| Formula | Symmetry | Case | observed | Method | Remark | Highest-frequency Γ mode without LO–TO splitting [cm^-1] |
|---|---|---|---|---|---|---|
| rock salt NbC | - | -1.2% uniaxial strain along [110] | unstrained NbC (Fm-3m): zone-centre TO phonon 17 THz (zone-centre optical mode, TO and LO not distinguished) | DFT (r2SCAN) | without LO-TO splitting | 528 |
| rutile MgF2 | P42/mnm | -2% uniaxial strain along [001] | unstrained MgF2 (rutile, P42/mnm): highest zone-centre phonon 511.2 cm⁻¹ (single crystal, 300 K, Raman spectroscopy) | DFT-PBEsol | without LO-TO splitting | 506 |
| antifluorite Li2Te | - | at 1.5 GPa | - | DFT-PBEsol | without LO-TO splitting | 329 |
| cubic CuWMoAl | F-43m | - | - | DFT-PBEsol | without LO-TO splitting | 297 |